Calculated properties

Within GW (G₀W₀@r²SCAN), In3GaPAs3 (space group Cm) (+1% biaxial strain in the (001) plane) is found to have a calculated Eg^dir of 0.492 eV.

4H-tin disulfide (+1% strain applied along the [11-20] axis) was studied in DFT (LDA), where its calculated Eg^dir equals 1.464 eV. Experimentally, unstrained SnS2 (CdI2 type (C6), P-3m1) has a smallest direct gap of 2.88 eV (direct transition, optical absorption).

KNaBeGeCl6 (space group R3) (-1% biaxial strain parallel to (0001)) was studied in DFT-PBEsol, where its calculated Eg^dir equals 4.085 eV.

Within LC-ωPBE, KCu2PO4 (space group I-42m) is found to have a calculated Eg^dir of 8.441 eV.

Within evGW@r²SCAN, silver thiophosphate (Ag3PS4) (space group I-42m) (-3% biaxial strain parallel to (001)) is found to have a calculated Eg^dir of 2.738 eV. Measurements on unstrained Ag3PS4 (Pmn21) find a band gap of 2.43 eV (powder, diffuse reflectance).

InGa4Al2As7 (space group R3m) was studied in DFT-HSE06, where its calculated Eg^dir equals 1.056 eV.

Within DFT-HSE06, Al2Sn2O7 (space group C2/c) (at the lattice parameters of Al2Ge2O7) is found to have a calculated Eg^dir of 3.900 eV.

C8H9NOS (space group P-1) (under an applied pressure of 4.5 GPa) was studied in SCAN+rVV10, where its calculated Eg^dir equals 3.613 eV.

beta-acetonitrile (C2H3N) (space group Cmc21) was studied in HSE12, where its calculated Eg^dir equals 8.883 eV.

Within PBEsol0, Cs4F3Br (space group Pmmm) is found to have a calculated Eg^dir of 6.418 eV.

CuAsSe (space group Pbcn) was studied in DFT-HSE06, where its calculated Eg^dir equals 0.631 eV.

Within HSE06+D3, SiBiSe3 (space group R-3) is found to have a calculated Eg^dir of 1.469 eV.